DFT results

AM05 gives cubic Ge5Sb3 (space group Pm-3m) a density of states within about 0.4 eV of the Fermi energy of 0.485 states/eV per atom and a Γ-point frequency of the computational cell's topmost phonon branch of 160.3 1/cm. r2SCAN+rVV10 gives tetragonal LaCu2GeSi (space group I4mm) a density of states within about 0.2 eV of the Fermi energy of 0.273 states/eV per atom. PBEsol predicts that rhombohedral strontium lanthanum tantalum oxide Sr2LaTaO6 (space group R-3) has a shear modulus (VRH average) of 48.79 GPa, an E_Hill of 129.8 GPa, an elastic stiffness c11 of 230.6 GPa, an elastic stiffness c12 of 112.9 GPa, an elastic stiffness c13 of 73.72 GPa and an elastic stiffness c33 of 183.9 GPa. AM05+U+SOC predicts that GdGa3O6 (space group R3) (remark: doubtful) has a reciprocal of the direction-averaged inverse hole effective mass of 2.220 m₀. r2SCAN gives rhombohedral yttrium niobium oxide Y6NbO12 (space group R-3) a formation enthalpy of -3.62 eV atom⁻¹. GFN1-xTB (tight binding) gives zinc-blende GaN (space group F-43m) (-1.2% (110) biaxial strain) a ΔE vs. the undeformed cell of 2.381 meV per atom and a mean in-plane normal stress in the tension-positive convention of -2.486 GPa. r2SCAN predicts that RbNaAg4Au2S4 (space group C2/m) has an electron band mass of 0.36 m₀. r2SCAN gives Ga2AlBN4 (space group P-42m) a mean atomic volume of 9.6 Å^3/atom. r2SCAN gives rhombohedral potassium thallium lead chloride KTlPb2Cl6 (space group R3) (+3% (10-10) biaxial strain) a cell parameter along the c axis of 19.69 Å, a crystallographic density D_x of 4.232 g/cc, an average nearest-neighbour interatomic distance of 2.923 Å, a shortest K–X distance (X in the first shell) of 3.156 Å, a distance from potassium to the furthest atom in its first coordination sphere of 3.248 Å and a strain perpendicular to the (10-10) plane of -3.804 %. PBEsol predicts that Ta2VCN2 (space group Cm) (on the lattice of Ta2NbCN2) has a density of states within about 0.2 eV of the Fermi energy of 0.589 states/eV per atom and a product of resistivity and electron mean free path, averaged over directions of 13.32 10⁻¹⁶ Ω m². r2SCAN+D4 gives Ga5Al2As4Sb3 (space group R3m) a formation enthalpy of -0.33 eV atom⁻¹. PBEsol gives trigonal tantalum vanadium indium carbide TaV3In2C2 (space group P3m1) a formation enthalpy of -0.44 eV atom⁻¹. PBEsol+D3(BJ) gives tetragonal ordered ZnSn0.5Ge0.5N2 (space group I-4) (-0.5% strain applied along the [001] axis) a calculated VBM–CBM gap of 0.96 eV. revTPSS gives orthorhombic scandium cobalt carbide ScCoC2 (space group Amm2) (same cell size and shape as YCoC2) a density of states within about 0.2 eV of the Fermi energy of 0.449 states/eV per atom and an average band velocity magnitude at E_F of 2.583 10⁵ m/s. r2SCAN0 predicts that rhombohedral LiLaNBr (space group R3m) has a calculated VBM–CBM gap of 4.15 eV. vdW-DF3-opt1 gives orthorhombic Hf3TiCN3 (space group Amm2) (remark: doubtful: it includes the strain energy of another functional's geometry) a formation enthalpy of -1.80 eV atom⁻¹. r2SCAN+rVV10 gives orthorhombic ordered Ba0.5Sr0.5Cu2 (space group Immm) a mean atomic volume of 22.8 Å^3/atom. PET-OMat-S+D3(BJ) (machine-learned potential) gives trigonal calcium aluminum tin hydride CaAlSnH (space group P3m1) (remark: without LO-TO splitting) a highest-frequency Γ mode without LO–TO splitting of 1358 1/cm. PBEsol predicts that BaMg4GeSi2 (space group P4/mmm) has an elastic stiffness c33 of 102.0 GPa, an elastic stiffness c44 of 47.07 GPa, a Poisson's ratio (Hill) of 0.183, a longitudinal sound velocity v_l (polycrystalline) of 5.742 km/s, a transverse acoustic velocity v_T in polycrystalline form of 3.577 km/s and a θ_D from elastic constants of 415.4 K. r2SCAN predicts that triclinic MgIn2Se3S (space group P1) has a reciprocal of the direction-averaged inverse hole effective mass of 0.469 m₀, a Γ-point frequency of the computational cell's topmost phonon branch of 328.1 1/cm and an energy of mixing ΔE_mix (reference states: MgIn2Se4 and MgIn2S4, both in space group I-4) of 1.936 meV per atom. HSE06+BSE predicts that orthorhombic N (space group Immm) (at 1.5 GPa) has an electron–hole binding energy of the lowest direct excitonic state of 5.299 eV, a first bright exciton energy E_X of 7.401 eV and a n(589 nm) with excitonic effects of 1.502. Experiment gives N2 (solid) at ambient pressure a refractive index of 1.22 (at 488 nm, 60 K). r2SCAN gives Ba2FeH6 (space group Fm-3m) a mean atomic volume of 13.4 Å^3/atom. optB88-vdW gives tetragonal yttrium iridium cobalt silicide YIrCoSi2 (space group I-4m2) (same cell size and shape as CaIrCoSi2) a density of states within about 0.2 eV of the Fermi energy of 0.488 states/eV per atom. r2SCAN gives monoclinic cesium iridium oxide Cs4IrO4 (space group C2/m) a max. atomic spin moment m_s of 1.356 Bohr magnetons. r2SCAN gives orthorhombic barium bismuth antimonide Ba2BiSb2 (space group Immm) a mean atomic volume of 37.3 Å^3/atom. In the lab, it shows a volume of 36.55 Å³/atom (293 K, diffraction). HSE06 gives tetragonal lithium palladium hydride Li2PdH4 (space group I4/mmm) a calculated direct band gap of 3.345 eV. SCAN gives tetragonal Al2CS (space group P-4m2) a calculated VBM–CBM gap of 0.78 eV. r2SCAN gives V2NiCu (space group P4/mmm) a length of lattice vector a of 2.504 Å, a cell parameter along the c axis of 7.614 Å, a crystallographic density D_x of 7.794 g/cc and an average nearest-neighbour interatomic distance of 2.504 Å. r2SCAN gives orthorhombic vanadium chromium boride VCr3B2 (space group Fmm2) a calculated VBM–CBM gap of 0.00 eV. r2SCANh predicts that cubic KLiGeCl6 (space group F-43m) has a calculated VBM–CBM gap of 3.06 eV. r2SCAN predicts that tetragonal ordered Eu5Mg0.5Cd0.5 (space group I4/mmm) has a lowest Γ-point phonon frequency excluding acoustic modes (imaginary reported as negative) of -27.82 1/cm. B3LYP gives orthorhombic CN (space group Pnnm) (-1% strain applied along the [010] axis) (remark: without LO-TO splitting) a highest-frequency Γ mode without LO–TO splitting of 1366 1/cm. Experiment gives unstrained CN (Pbca) a highest zone-centre phonon of 2340 cm⁻¹ (20 K, Raman spectroscopy).